La2AsTe [R-3m] (-0.5% biaxial strain in the (11-20) plane) was studied in DFT (LDA) (remark: without LO-TO splitting), where its highest-frequency Γ mode without LO–TO splitting equals 185 1/cm. Within PET-OMAD-S (machine-learned potential), YScP2 [R-3m] is found to have an atomic volume of 20.0 Å³ per atom. Within optB88-vdW, Mg2Ti3Ag [P4/mmm] (remark: doubtful: it relaxed to a cell whose proportions differ from the given one's by over 8%) is found to have an electronic density of states near the Fermi level (within about 0.2 eV) of 1.137 states/eV per atom, a spin polarization around the Fermi energy of 0.65 % and a maximum spin magnetic moment on a single atom of 0.537 μ_B. BaCa2O3 [Immm] was studied in MACE-MPA-0 (machine-learned potential), where its isotropic shear modulus μ (Hill approximation) equals 40.04 GPa, its VRH-averaged elastic modulus E equals 102.7 GPa, its Poisson's ratio (Hill) equals 0.282, its isotropic aggregate VP equals 5.605 km s⁻¹, its polycrystalline transverse sound velocity equals 3.086 km s⁻¹ and its Debye characteristic temperature from elastic data equals 394.6 K. Within DFT (r2SCAN), InAlPSb [R3m] (-2.4% biaxial strain in the (0001) plane) is found to have an atomic volume of 26.3 Å³ per atom. Mg2AuAg [Fm-3m] was studied in DFT-PBEsol, where its ρ(300 K) equals 4.6 μΩ-cm. HfPtPdCu [I-4m2] (+1.6% biaxial strain in the (001) plane) was studied in rMS-RPBEl, where its computed VBM–CBM gap equals 0.00 eV. Zr3CuAu5Al3 [Imm2] was studied in PET-OMat-S (machine-learned potential), where its isotropic shear modulus μ (Hill approximation) equals 21.13 GPa, its VRH-averaged elastic modulus E equals 60.08 GPa, its Poisson's ratio (Hill) equals 0.422, its isotropic aggregate VP equals 3.791 km s⁻¹, its polycrystalline transverse sound velocity equals 1.395 km s⁻¹ and its Debye characteristic temperature from elastic data equals 180.3 K. Al6MoWCo4 [I4/mmm] (on the lattice of Ti6MoWCo4) was studied in DFT (LDA), where its magnetization M equals 0.15 μ_B/atom. Within DFT-PBEsol, ordered CdSe0.5Te0.5 [P-4m2] is found to have an atomic volume of 31.2 Å³ per atom. MgTiNiCu [F-43m] was studied in DFT-PBEsol, where its Debye characteristic temperature from elastic data equals 417.4 K. LaZnAuAg [R3m] was studied in hybrid DFT (HSE06), where its computed VBM–CBM gap equals 0.00 eV. In the lab, unstrained InVO4 (Cmcm) shows a highest zone-centre phonon of 918 cm⁻¹ (Raman). Within DFT-PBEsol, wolframite-type InVO4 (-0.75% biaxial strain in the (100) plane) (remark: without LO-TO splitting) is found to have a highest-frequency Γ mode without LO–TO splitting of 809 1/cm. As measured, FeTe2 (Pnnm) has a volume of 21.44 Å³/atom (diffraction). frohbergite (FeTe2) was studied in DFT (r2SCAN), where its atomic volume equals 21.1 Å³ per atom. CsGeSbI6 [P312] (at 2 GPa) was studied in DFT (LDA) (remark: without LO-TO splitting), where its highest-frequency Γ mode without LO–TO splitting equals 180 1/cm. When Bi2O2Se (I4/mmm) at ambient pressure is measured, the volume is 18.49 Å³/atom (diffraction). Bi2O2Se [I4/mmm] (at 10 GPa) was studied in DFT-PBEsol, where its atomic volume equals 16.6 Å³ per atom. AgBi3S6 [P-1] (+0.8% uniaxial strain along [010]) was studied in DFT-PBEsol, where its atomic volume equals 23.9 Å³ per atom. Experiment gives BaF2 (Fm-3m) a highest zone-centre phonon of 240.9 cm⁻¹ (fluorite, single crystal, 300 K, Raman spectroscopy). fluorite-type BaF2 (started as C2/m) was studied in DFT-PBEsol (remark: without LO-TO splitting), where its highest-frequency Γ mode without LO–TO splitting equals 242 1/cm. Within DFT (r2SCAN), Ba2Tl2O5 [Ima2] (-1.2% biaxial strain in the (001) plane) (remark: without LO-TO splitting) is found to have a highest-frequency Γ mode without LO–TO splitting of 587 1/cm. AuBS2 [I-42d] was studied in hybrid DFT (HSE06), where its computed VBM–CBM gap equals 2.54 eV. V5Mo [P-3m1] was studied in DFT-PBEsol (remark: without LO-TO splitting), where its highest-frequency Γ mode without LO–TO splitting equals 286 1/cm. rock salt ZnTe [Fm-3m] was studied in hybrid DFT (HSE06) (remark: doubtful: it includes the strain energy of another functional's geometry), where its energy difference ΔE with respect to the zincblende phase equals 348.7 meV per atom. Ga4In2PSb5 [P3m1] (+1.2% biaxial strain in the (11-20) plane) was studied in DFT (r2SCAN), where its lattice parameter along the a axis equals 4.393 Å, its c equals 21.71 Å, its density equals 5.309 g cm⁻³, its mean nearest-neighbour (NN) spacing equals 2.640 Å, its minimum distance from Sb to its nearest neighbors equals 2.668 Å and its maximum first-shell bond length around antimony equals 2.839 Å. Mg2HgZn2Se5 [R3m] (+1% uniaxial strain along [11-20]) was studied in DFT-PBEsol (remark: without LO-TO splitting), where its highest-frequency Γ mode without LO–TO splitting equals 317 1/cm.